Computed values

Compound  Space group  Functional  V/N [Å³ per atom]  measured
Cs2KMoCl6  Fm-3m  HSE06  32.5  -
ZrTi2Ge  Cmcm  PBEsol  17.4  -
PbZrO4  P2/c  r²SCAN+rVV10  13.0  -
Ca2CdAs2  Cmc21  r2SCAN  25.5  volume = 25.44 Å³/atom (296 K, diffraction)
In3GaP4  P-43m  r²SCAN+rVV10  24.0  -
GdNpTe4  Imm2  r2SCAN  31.7  -
TiFe  Pm-3m  r2SCAN  12.7  volume = 13.18 Å³/atom (diffraction)
In2AlN3  P63mc  HSEsol  13.5  -